First-principles data

At the PBE+D3(BJ) level, CdHgH3F (Amm2, orthorhombic) shows a crystallographic density Dx of 6.571 g cm⁻³, a mean distance to the closest neighbouring atom of 1.781 angstrom, a cell length a of 3.724 angstrom, a cell parameter along the b axis of 6.421 angstrom, a c of 7.081 angstrom and an average nearest-neighbor distance at the 6-coordinate Cd site of 2.243 angstrom.
At the PBE+U level, Gd5Re2C7 (Cmmm) shows a cell length a of 8.015 angstrom, a cell parameter along the b axis of 14.88 angstrom and a c of 3.475 angstrom.
At the PET-MAD-S 1.6 (machine-learned potential) level, Rb2YTe2F (Cmmm, orthorhombic) (remark: without LO-TO splitting) shows a maximum zone-center phonon frequency (no LO-TO splitting) of 192 cm-1.
According to DFT (PBE), Cd4SSeTe2 (Pm, monoclinic) (at 1.5 GPa) (remark: doubtful) has a directionally averaged hole effective mass (harmonic mean) of 0.155 m_0.
At the PW91 level, HfMoCN (P-6) (at 8 GPa) shows a density of states within about 0.4 eV of the Fermi energy of 0.312 states/eV per atom.
According to LAK, InAl2N3 (Cc, monoclinic) (+1.5% biaxial strain in the (010) plane, other dimensions held) has a computed band gap Eg of 2.75 eV.
According to vdW-DF-cx, Mg4CdHgAs4 (Pm, monoclinic) has a formation energy per atom of -0.44 eV per atom.
According to rigid-ion Morse (force field), Li2MgSi2O6 (R-3, rhombohedral) has a volume of 9.5 Å³ per atom.
At the DFT (PBEsol) level, Mn3Ru3Ge2 (Amm2, orthorhombic) (remark: doubtful: it includes the strain energy of another functional's geometry) shows a formation energy per atom of -0.01 eV per atom.
At the DFT (PBE) level, CaLa2HfZn4 (R-3m, rhombohedral) (+2% uniaxial strain along [0001], other dimensions held) shows a density of states within about 0.2 eV of the Fermi energy of 0.981 states/eV per atom, an elastic strain energy of 2.798 meV atom⁻¹ and a uniaxial tensile stress (negative in compression) of 1.808 GPa.
According to PET-OMat-S (machine-learned potential), TaP (P-6m2) has a bulk modulus B of 197 GPa. In experiments on TaP (I41md), the bulk modulus is 225 GPa (synchrotron XRD in a diamond anvil cell).
At the DFT (PBE) level, Pb2SSe (P4/mmm, tetragonal) (remark: doubtful: it includes the strain energy of another functional's geometry) shows a ΔE (vs. C2/m phase) of 5.96 meV atom⁻¹.
At the PET-OMAD-S (machine-learned potential) level, AlGa5P6 (Cm, monoclinic) (+2% biaxial strain in the (100) plane) shows a volume of 20.8 Å³ per atom.
According to PBE0@PBE, a 2D slab of Bi2Te2Se (+2.4% biaxial strain in its plane) has a computed band gap Eg of 1.71 eV.
According to r2SCAN meta-GGA, TaVMoSi6 (P2, monoclinic) (at 1.5 GPa) has a density of states within about 0.2 eV of the Fermi energy of 0.372 states/eV per atom.
At the DFT (PBE) level, β-PbF2 shows a lowest Γ-point phonon frequency excluding acoustic modes (imaginary reported as negative) of 94.28 cm-1, a one-third of the trace of the high-frequency dielectric tensor of 3.283, an orientationally averaged refractive index in the long-wavelength limit of 1.812 and a linear birefringence (e-ray index minus o-ray index) of 0.000. Experiment gives PbF2 (Fm-3m) an electronic permittivity of 2.9 (fluorite, approximate value) and a refractive index of 1.7649 (cubic, single crystal, at 600 nm).
According to MACE-MPA-0 (machine-learned potential), Ba3In2O3Te3 (Imm2, orthorhombic) has a volume of 30.3 Å³ per atom.
At the DFT-LDA level, NiSnS3 (R3m, rhombohedral) shows a density of states within about 0.2 eV of the Fermi energy of 0.464 states/eV per atom.
At the DFT (PBEsol) level, Mn3Co3Sn2 (P-4m2, tetragonal) (-1.6% biaxial strain in the (001) plane) shows a volume of 13.1 Å³ per atom.
At the rSCAN level, Ga2AlSbAs2 (Imm2, orthorhombic) shows a computed direct band gap of 0.535 eV.
According to DFT (PBEsol), Co3Pd (Imm2, orthorhombic) (spins alternating (100) planes) has a density of states within about 0.4 eV of the Fermi energy of 1.906 states/eV per atom, a maximum atom-resolved spin moment of 1.638 Bohr magnetons and a relative energy (reference: run with ferromagnetic initial moments) of 257.2 meV per Co atom.
At the DFT (PBEsol) level, β-FeB (-1% biaxial strain in the (001) plane) shows a density of states within about 0.2 eV of the Fermi energy of 0.807 states/eV per atom, a degree of spin polarisation around EF of -73.67 % and a maximum atom-resolved spin moment of 1.206 Bohr magnetons. In experiments on unstrained FeB (Pnma), the ordered moment is 1.1 μB (for Fe, 4 K, magnetisation).
According to DFT (PBEsol), Cd2HfTiO6 (R3, rhombohedral) (+2% biaxial strain in the (0001) plane, other dimensions held) has a mean distance to the closest neighbouring atom of 2.038 angstrom, a smallest first-neighbour distance of cadmium of 2.243 angstrom and a longest Cd bond length in the first coordination shell of 2.477 angstrom.
According to DFT (PBE), cubic SrTiO3 (Pm-3m, cubic) (-1.2% uniaxial strain along [110]) (remark: doubtful) has a directionally averaged hole effective mass (harmonic mean) of 1.179 m_0.